Calculated properties

## AuRh2Y3 [P4/mmm]
PBEsol results
Hill-averaged shear modulus G_H: 27.82 GPa
aggregate Young's modulus Y (VRH): 77.01 GPa
second-order elastic constant C11: 134.9 GPa
second-order elastic constant C12: 111.3 GPa
second-order elastic constant C13: 87.83 GPa
second-order elastic constant C33: 151.4 GPa

## Ga2In2NAs3 [P3m1]
r2SCAN results
density of states within about 0.2 eV of the Fermi energy: 0.123 states/eV per atom

## Cd4MgS3Te2 [R3m]
PET-OMat-S (machine-learned potential) results
volume per atom: 29.6 Å3/atom

## Zr7Y [Immm]
MACE-MPA-0 (machine-learned potential) results
heat of formation: 0.04 eV/atom

## Pt2CoSc3 [P4/mmm], (001) in-plane biaxial strain of -0.75%
PBEsol results
a-axis lattice constant: 3.199 angstrom
cell parameter along the c axis: 9.612 angstrom
ρ_calc: 9.860 g cm⁻³
nearest-neighbor distance averaged over all atoms: 2.756 angstrom
minimum distance from Sc to its nearest neighbors: 2.717 angstrom
d_max from Sc to its first coordination shell: 3.301 angstrom

## Al4SnSiTe2 [I-4]
r2SCAN results
volume per atom: 28.3 Å3/atom

## GaMnV [I4mm]
PBEsol results
volume per atom: 12.3 Å3/atom

## Hg4CdZnS2Se4 [Cm], (100) in-plane biaxial strain of +4.5%
Stillinger-Weber (force field) results
volume per atom: 27.4 Å3/atom

## ZnCd2Sc [Fm-3m]
PBEsol results
bulk modulus B: 78 GPa

## B7N5P2 [I-4m2]
PBEsol results
effective mass of electrons: 0.81 m₀

## Y6As2SbBi3 [C2/m], at 4 GPa
r2SCAN results
density of states within about 0.4 eV of the Fermi energy: 0.130 states/eV per atom

## Ca4ZnCu5In2 [Amm2], on the lattice of Ca4ZnCu5Al2
HSE06 results
density of states within about 0.4 eV of the Fermi energy: 0.343 states/eV per atom

## AlGeTaO6 [P42nm], +3% uniaxial strain along [001]
PBEsol results
volume per atom: 10.1 Å3/atom

## In2VF6 [C2/m]
PET-OMat-S (machine-learned potential) results
remark: without LO-TO splitting
maximum zone-center phonon frequency (no LO-TO splitting): 576 1/cm

## TlCs2Cl5 [I4mm], -0.75% axial strain in the [110] direction
LAK results
effective mass of electrons: 0.64 m₀

## YbRbSe2 [P63/mmc]
PET-OMat-S (machine-learned potential) results
remark: without LO-TO splitting
maximum zone-center phonon frequency (no LO-TO splitting): 191 1/cm

## Mn5B2 [C2/c]
vdW-DF results
magnetic moment: 0.28 Bohr magnetons per atom

## Ti4NO [I41md]
PBEsol+DMFT results
largest lasting magnetic moment of any d shell in the paramagnetic regime: 0.096 μB
largest instantaneous d-shell magnetic moment: 1.582 μB
quasiparticle mass enhancement: 1.201

## Al5As2Sb3 [R3m]
PET-MAD-S 1.6 (machine-learned potential) results
second-order elastic constant C44: 29.10 GPa
Poisson's ratio (Voigt–Reuss–Hill average): 0.266
Vickers hardness (empirical model): 4.708 GPa
polycrystalline P-wave velocity: 4.929 km s⁻¹
transverse elastic wave velocity in the polycrystal: 2.784 km s⁻¹
Debye temperature Θ_D from the average sound velocity: 307.9 K

## C4H6N10 [P21/c]
r²SCAN+D3(BJ) results
a-axis lattice constant: 3.500 angstrom
unit-cell edge length b: 12.08 angstrom
cell parameter along the c axis: 8.766 angstrom
ρ_calc: 1.808 g cm⁻³
nearest-neighbor distance averaged over all atoms: 1.173 angstrom
cell angle beta (conventional cell): 105.8 deg
measured: a = 3.56, b = 12.128 Å (single crystal, 193 K, single-crystal X-ray diffraction, on the paper's own axes)

## Al3NiRhPt [P4mm], +2.4% axial strain in the [110] direction
PBEsol results
density of states within about 0.2 eV of the Fermi energy: 0.448 states/eV per atom

## VTi2Si2C5 [P3m1], on the lattice of NbTi2Si2C5
r2SCAN results
density of states within about 0.2 eV of the Fermi energy: 0.383 states/eV per atom
spin polarisation in the vicinity of the Fermi level: 59.42 %
Hill-averaged shear modulus G_H: 73.92 GPa
aggregate Young's modulus Y (VRH): 191.4 GPa
second-order elastic constant C11: 294.8 GPa
second-order elastic constant C12: 95.59 GPa

## Al2GeSe [I-42d], (001) in-plane biaxial strain of -1.6%
HSE06 results
a-axis lattice constant: 5.634 angstrom
cell parameter along the c axis: 11.75 angstrom
ρ_calc: 3.660 g cm⁻³
nearest-neighbor distance averaged over all atoms: 2.450 angstrom
minimum distance from Ge to its nearest neighbors: 2.423 angstrom
d_max from Ge to its first coordination shell: 2.423 angstrom

## Zr3Sr2O8 [C2/m], under an applied pressure of 12 GPa
HSE06 results
calculated lowest direct band-gap energy E_dir: 5.809 eV
harmonic average of the effective mass of holes over crystal directions: 1.845 m₀

## Hg3Zn4Se3Te4 [R3m]
PBEsol results
volume per atom: 28.3 Å3/atom

## InPt2Cr [P4/mmm], (001) in-plane biaxial strain of +1.2%
HSE06 results
remark: doubtful: the run may have ended in a false, metastable or unconverged electronic or spin state
magnetic moment: 0.02 Bohr magnetons per atom

## carbonyl sulphide [R3m], under an applied pressure of 0.5 GPa
LDA results
min. optical phonon freq. at Γ (imag. as negative): 126.1 1/cm

## MoCr2Se4Te2 [P3m1], under an applied pressure of 3 GPa
BEEF-vdW results
remark: not the ground state; doubtful
volume per atom: 21.1 Å3/atom

## WAs2 [C2/m], +2.4% biaxial strain in the (100) plane, other dimensions held
PET-MAD-S 1.6 (machine-learned potential) results
ΔE vs. the undeformed cell: 17.72 meV per atom
average in-plane stress (tensile positive): 6.779 GPa

## In4PAsBiSb [Pm]
PET-MAD-S 1.6 (machine-learned potential) results
bulk modulus B: 47 GPa

## TiCo4Ge3 [I4/mmm], at 9 GPa
mBEEF results
magnetic moment: 0.47 Bohr magnetons per atom

## Pd8PtBa3 [R-3m], lattice fixed to that of Ca3PtPd8
PBEsol results
density of states within about 0.4 eV of the Fermi energy: 0.572 states/eV per atom
Hill-averaged shear modulus G_H: 52.55 GPa
aggregate Young's modulus Y (VRH): 143.0 GPa
second-order elastic constant C11: 243.4 GPa
second-order elastic constant C12: 144.1 GPa
second-order elastic constant C13: 127.5 GPa